{"formula": "BaGdO2", "sg": "C2/m", "xc": "DFT (PBEsol)", "unit cell dimension a [angstrom]": 6.143, "lattice parameter b [angstrom]": 3.549, "c lattice constant [angstrom]": 6.497, "D_calc [g/cm3]": 8.069, "average distance from each atom to its closest neighbor [angstrom]": 2.474, "average distance d_avg from O to the 3 nearest atoms [angstrom]": 2.370}
{"formula": "MnZnTi2O6", "sg": "R3", "case": "Al substituting for Zn, 1 in 4", "xc": "r2SCAN+rVV10", "maximum atom-resolved spin moment [μ_B]": 4.202}
{"formula": "HfNbAg₂Ge₄", "sg": "No. 74", "xc": "r2SCAN meta-GGA", "D_calc [g/cm3]": 9.364, "average distance from each atom to its closest neighbor [angstrom]": 2.713, "unit cell dimension a [angstrom]": 5.359, "lattice parameter b [angstrom]": 5.360, "c lattice constant [angstrom]": 19.21, "average distance d_avg from Hf to the 12 nearest atoms [angstrom]": 2.964}
{"formula": "A15 Cr₃Pt", "xc": "SevenNet-0 (machine-learned potential)", "mean atomic volume [Å³ per atom]": 13, "observed": "volume = 13.03 Å³/atom (diffraction)"}
{"formula": "La₈CuSn₂(010) surface", "sg": "No. 2", "case": "t_film = 12.9 Å", "xc": "r2SCAN meta-GGA", "electron work function [eV]": 3.1}
{"formula": "wolframite-type zinc tungstate", "case": "substitutional titanium impurity at the tungsten site, 1 in every 4 substituted", "xc": "HISS", "remark": "doubtful: the cell isn't fully relaxed", "theoretical widest band gap in the vicinity of the Fermi level [eV]": 3.438, "theoretical HOMO-LUMO energy gap ΔE_HL [eV]": 3.438, "net μ_spin per cell [μ_B]": 2, "maximum atom-resolved spin moment [μ_B]": 0.863}
{"formula": "Ti₆W₃Co₂Ni", "sg": "No. 65", "xc": "r2SCAN meta-GGA", "remark": "doubtful: the cells may be in different spin or electronic states, so their differences needn't come from the stated change", "mean atomic volume [Å³ per atom]": 15}
{"formula": "Pb2FeNbO6", "sg": "Fm-3m", "xc": "DFT-LDA", "density of states within about 0.4 eV of the Fermi energy [states/eV per atom]": 0.247, "spin polarization around the Fermi energy [%]": -8.78, "maximum atom-resolved spin moment [μ_B]": 3.681, "observed": "PbFe0.5Nb0.5O3 (alloy, rhombohedral perovskite, R3): ordered moment = 0.8 μB (polycrystal, for Fe, 77 K, neutron diffraction)"}
{"formula": "TiV₂Si₆(001) surface", "sg": "No. 21", "case": "t_film = 6.4 Å", "xc": "r2SCAN meta-GGA", "density of states within about 0.2 eV of the Fermi energy [states/eV per atom]": 0.361, "spin polarization around the Fermi energy [%]": -2.96, "maximum atom-resolved spin moment [μ_B]": 1.476}
{"formula": "Sb6S2Te7", "sg": "C2/m", "xc": "HSE06 hybrid DFT", "E_form [eV per atom]": -0.1}
{"formula": "La3NOS2", "sg": "C2/m", "case": "(100) surface, 7.8 Å film", "xc": "vdW-DF", "conduction band minimum below the vacuum level [eV]": 2.4}
{"formula": "Rb₃KAu₂Sb₂", "sg": "No. 6", "case": "neutral rubidium vacancy (site 3 of 3), calculated in a cell of 32 atoms", "xc": "DD-r2SCANH", "remark": "doubtful: the k-mesh, or the interpolation on it, may be too coarse", "theoretical widest band gap in the vicinity of the Fermi level [eV]": 1.355}